PtNi2GaAl2 [Cmmm] | PBE | cell length a 4.209 Å | lattice parameter b 12.42 Å | cell length c 3.033 Å | density 9.133 g cm⁻³ | nearest-neighbor distance averaged over all atoms 2.522 Å
SSe7Sn2W2 [P3m1] | rev-vdW-DF2 | cell length a 3.501 Å | cell length c 25.41 Å | density 7.325 g cm⁻³ | nearest-neighbor distance averaged over all atoms 2.635 Å
MoS2Se6W3, 2D sheet | PBE | cell length a 6.577 Å | lattice parameter b 11.38 Å | nearest-neighbor distance averaged over all atoms 2.481 Å | z_max − z_min of the atomic positions 3.409 Å | shortest Se nearest-neighbour distance 2.541 Å | maximum first-shell Se–neighbour separation r_max 2.559 Å
GeHgSb2 [R3m], +0.8% [0001] uniaxial strain | PBEsol | cell length a 4.484 Å | cell length c 21.86 Å | density 6.762 g cm⁻³ | nearest-neighbor distance averaged over all atoms 2.690 Å | shortest Sb nearest-neighbour distance 2.633 Å | maximum first-shell Sb–neighbour separation r_max 2.822 Å
Al2CNTi4 [P-3m1] | PBEsol | cell length a 3.005 Å | cell length c 13.56 Å | density 4.251 g cm⁻³ | nearest-neighbor distance averaged over all atoms 2.264 Å [measured: Ti2AlC0.5N0.5 (alloy, hexagonal, P63/mmc): density = 4.2 g/cm³ (polycrystal, experimental density)]
InPPt5 [P4/mmm], ε_biax = -0.75% in the (001) plane | PBEsol | cell length a 3.921 Å | cell length c 7.027 Å | density 17.23 g cm⁻³ | nearest-neighbor distance averaged over all atoms 2.523 Å | shortest In nearest-neighbour distance 2.772 Å | maximum first-shell In–neighbour separation r_max 2.865 Å [measured: unstrained InPPt5 (tetragonal 1-5-1 layered structure, P4/mmm): a = 3.947, c = 6.974 Å (300 K, synchrotron powder XRD)]
YSc2InN4 [Pmm2] | PBE | cell length a 3.304 Å | lattice parameter b 4.677 Å | cell length c 6.596 Å | density 5.695 g cm⁻³ | nearest-neighbor distance averaged over all atoms 2.284 Å
AlBN2 [Cm], at p = 12 GPa | rev-vdW-DF2 | cell length a 12.62 Å | lattice parameter b 2.687 Å | cell length c 7.227 Å | density 3.105 g cm⁻³ | nearest-neighbor distance averaged over all atoms 1.577 Å
InAlAsSb [R3m], -3.6% biaxial strain in the (0001) plane | PBE | cell length a 4.238 Å | cell length c 21.84 Å | density 4.964 g cm⁻³ | nearest-neighbor distance averaged over all atoms 2.554 Å | shortest Al nearest-neighbour distance 2.472 Å | maximum first-shell Al–neighbour separation r_max 2.636 Å
PdNi3GeSi [Pmma], at 1.5 GPa | PBE | cell length a 4.994 Å | lattice parameter b 3.691 Å | cell length c 8.140 Å | density 8.482 g cm⁻³ | nearest-neighbor distance averaged over all atoms 2.386 Å | shortest Pd nearest-neighbour distance 2.427 Å
CdMgO8Zn6 [Cm], ε_biax = +0.5% in the (001) plane | PBEsol | cell length a 10.59 Å | lattice parameter b 6.587 Å | cell length c 7.730 Å | density 5.535 g cm⁻³ | nearest-neighbor distance averaged over all atoms 1.980 Å | shortest Cd nearest-neighbour distance 2.144 Å
Li3PS4 [I-42m], ε_biax = -0.75% in the (110) plane | PBE | cell length a 5.584 Å | cell length c 10.12 Å | density 1.896 g cm⁻³ | nearest-neighbor distance averaged over all atoms 2.209 Å | shortest Li nearest-neighbour distance 2.401 Å | maximum first-shell Li–neighbour separation r_max 2.569 Å